Task: estimate the MS2 result for Ga3Al2InN3P3 [P31m] ((11-20) in-plane biaxial strain of +3%, no out-of-plane cell relaxation).
Answer: energy relative to the unstrained cell 23.84 meV/atom and mean in-plane stress, positive in tension 7.516 GPa

Q: What does rVV10 give for 3R-MoS2 [R3m]?
A: The lowest optical phonon at the zone centre (negative if imaginary) is 269.5 cm⁻¹.

Task: estimate the LDA+SOC result for bct Sn [I4/mmm].
Answer: elastic constant C13 55.84 GPa, elastic constant C33 76.49 GPa, elastic constant C44 13.92 GPa, Poisson's ratio (Hill average) 0.399, longitudinal speed of sound in a polycrystal 3.113 km/s and transverse speed of sound in a polycrystal 1.274 km/s
Experimentally, Sn (I41/amd) has a Poisson's ratio of 0.36, a longitudinal speed of sound of 3380 m/s (293 K) and a transverse speed of sound of 1.67 km/s (polycrystal, 295 K).

Q: What does LDA give for PtNi2GeSi2 [Pmm2] (P = 16 GPa)?
A: The density of states within about 0.4 eV of the Fermi level is 0.251 states/eV per atom.

Task: estimate the PBE+U result for Mg2CoVO6 [P21/m].
Answer: magnetic moment 0.0 μB per atom

Q: What does HSE06@PBE give for InGaAlP3 [Imm2]?
A: The theoretical smallest direct gap is 2.102 eV.

Task: estimate the PBE result for TaWS2Se2 [P3m1] ((0001)-plane biaxial strain: -1.5%).
Answer: density of states within about 0.2 eV of the Fermi level 0.433 states/eV per atom

Q: What does PBEsol give for Ni3Au3Sn2 [Pm]?
A: The shortest distance from Sn to its first shell of neighbours is 2.542 Å and the longest distance from Sn to its first shell of neighbours is 3.130 Å.

Task: estimate the PBE result for ZnSiPSb [R3m].
Answer: formation energy 0.1 eV per atom

Q: What does r²SCAN give for FeMnSSe [R3m] (lattice parameters set to MgMnSSe values)?
A: The density of states within about 0.2 eV of the Fermi level is 0.781 states/eV per atom, the mean Fermi velocity is 2.247 10⁵ m/s, the spin polarisation near the Fermi level is -44.24 % and the largest spin moment on one atom is 4.399 μB.

Task: estimate the HSE06@PBE result for 6H-ZnS [P63mc] (started as P63mc (form 2)).
Answer: theoretical band gap 3.2 eV
Experimentally, it has a band gap of 3.84 eV (6H).

Q: What does PBE give for corundum-type Ti2O3 [R-3c]?
A: The formation energy is -2.9 eV per atom.
Experiment gives it a formation enthalpy of -1520.9 kJ/mol, or -3.1526 eV/atom (β, 298 K).

Q: What does r²SCAN give for Sr3VMoO7 [I4mm] (remark: doubtful)?
A: The density of states within about 0.4 eV of the Fermi level is 0.277 states/eV per atom, the spin polarisation near the Fermi level is 29.77 % and the largest spin moment on one atom is 1.254 μB.

Task: estimate the GLLB-SC result for In2Ga2P3As [Pmm2].
Answer: hole mass (harmonic mean over directions) 0.181 m_e

Q: What does PBE give for ordered Zr0.25Ti0.75Si2 [C222] ((001) in-plane biaxial strain of +1.5%, no out-of-plane cell relaxation)?
A: The density of states within about 0.4 eV of the Fermi level is 0.374 states/eV per atom, the energy relative to the unstrained cell is 7.324 meV/atom and the mean in-plane stress, positive in tension is 5.121 GPa.

Task: estimate the PBEsol result for Mg2SiGeO6 [Cm].
Answer: formation energy -2.6 eV per atom

Task: estimate the PBE result for In3Ga2P4As [R3m].
Answer: lattice constant a 4.121 Å, lattice constant c 50.57 Å, density 4.572 g/cm³ and mean distance to the nearest neighbour 2.497 Å

Task: estimate the r2SCAN+D3(BJ) result for CuGaO2 [I4mm] (P = 4 GPa).
Answer: lattice constant a 3.817 Å, lattice constant c 6.626 Å, density 5.687 g/cm³, mean distance to the nearest neighbour 1.958 Å, shortest distance from Cu to its first shell of neighbours 1.949 Å and longest distance from Cu to its first shell of neighbours 1.949 Å
Experimentally, CuGaO2 (R-3m) at ambient pressure has a density of 6.034 g/cm³ (X-ray).

Q: What does CHGNet 0.3.0 (machine-learned potential) give for Zn2SeTe [R3m]?
A: The lowest optical phonon at the zone centre (negative if imaginary) is 37.06 cm⁻¹.

Q: What does PBEsol give for CdS [P6_3mc] (lattice parameters set to CdSe values)?
A: The electron effective mass is 0.10 electron masses.
In experiments on unstrained CdS (wurtzite, P63mc), the electron mass is 0.21 m_e (300 K).

Task: estimate the HSE06@PBE result for NaAg2PS4 [I-42m] (uniaxial strain ε = -2.4% along [001]).
Answer: theoretical band gap 2.8 eV

Q: What does PW91 give for CaF2 [P4_2/mnm] ((001) in-plane biaxial strain of +3.6%, no out-of-plane cell relaxation)?
A: The theoretical band gap is 6.5 eV.
When unstrained CaF2 (Fm-3m) is measured, the band gap is 12.5 eV.

Task: estimate the PET-OMAD-S (machine-learned potential) result for antifluorite K2O (+1.6% strain along the [111] axis, no transverse cell relaxation) (remark: without LO-TO splitting).
Answer: highest zone-center phonon 190 cm⁻¹

Task: estimate the MACE-MPA-0 (machine-learned potential) result for LiTiO3 [P4mm].
Answer: elastic constant C44 6.07 GPa and Poisson's ratio (Hill average) 0.371